First-principles data

compound & symmetry & case & functional & remark & result & lab value \\
\hline
Nb$_6$AsP$_5$ & C2, monoclinic & - & PBE & - & shortest distance from As to its first shell of neighbours 2.575 Å; longest distance from As to its first shell of neighbours 2.607 Å & - \\
TiNi$_{15}$Al$_4$ & P4/mmm, tetragonal & biaxial ε$_∥$ = +1.5%, (110) plane & PBEsol & - & volume 11.2 Å³ per atom & - \\
Ag2FeSnS4 & I-42m & - & PBEsol & - & density 4.904 g/cm³; mean distance to the nearest neighbour 2.347 Å; lattice constant a 5.506 Å; lattice constant c 11.58 Å; mean distance from the Fe site to its 4 nearest neighbours 2.264 Å & density = 4.77 g/cm³ (hocartite, tetragonal), a = 5.74, c = 10.96 Å (hocartite, natural, some Zn on Fe site) \\
BaSrMgO$_3$ & Imm2, orthorhombic & - & CHGNet 0.3.0 (machine-learned potential) & - & lowest optical phonon at the zone centre (negative if imaginary) -111.7 cm⁻¹ & - \\
SnSi$_5$ & P3m1, trigonal & biaxial ε$_∥$ = -1.2%, (0001) plane & GFN1-xTB (tight binding) & - & lowest optical phonon at the zone centre (negative if imaginary) 49.76 cm⁻¹ & - \\
ordered Al$_{0.75}$In$_{0.25}$ & I4/mmm, tetragonal & - & LDA & - & volume 18.1 Å³ per atom & - \\
Ga$_5$AlP$_6$ & Cm, monoclinic & [001]–[010] shear strain: +0.75% & PBE & - & hole mass (harmonic mean over directions) 0.220 m_e; energy relative to the unstrained cell 0.201 meV/atom; shear stress 0.404 GPa & - \\
fluorite-type CoSi$_2$ & - & external pressure of 15 GPa & LDA & - & volume 11.5 Å³ per atom & CoSi2 (Fm-3m) at ambient pressure: volume = 12.87 Å³/atom (diffraction) \\
TaAsO & C2/m & - & PBE & doubtful: it includes the strain energy of another functional's geometry & formation energy -1.18 eV per atom & - \\
Al2NP & P3m1 & - & PBE & without LO-TO splitting & highest zone-center phonon 622 cm⁻¹ & - \\
chalcopyrite MgSiP$_2$ & - & +1.6% [001] uniaxial strain & SCAN & - & electron effective mass 0.35 electron masses & - \\
LiFeF4 & I41/amd & - & r²SCAN & not the ground state & calculated band gap 2.00 eV & - \\
ordered W$_{0.5}$Mo$_{0.5}$Te$_2$ & P$\bar{6}$m2, hexagonal & - & GW (G₀W₀@PBE) & - & calculated smallest direct gap 1.276 eV & - \\
monoclinic aluminum chloride & C2/m, No. 12 & +2% biaxial strain in the (001) plane, other dimensions held & PBE+D3(BJ) & without LO-TO splitting & highest zone-center phonon 430 cm⁻¹ & - \\
ordered ZnS$_{0.25}$Se$_{0.5}$Te$_{0.25}$ & Pm, monoclinic & - & PET-OMat-S+D3(BJ) (machine-learned potential) & - & bulk modulus 61 GPa & - \\
ordered Sn$_{0.5}$Si$_{0.5}$O$_2$ & F$\bar{4}$3m, cubic & - & PBE & - & static dielectric constant 4.5 & - \\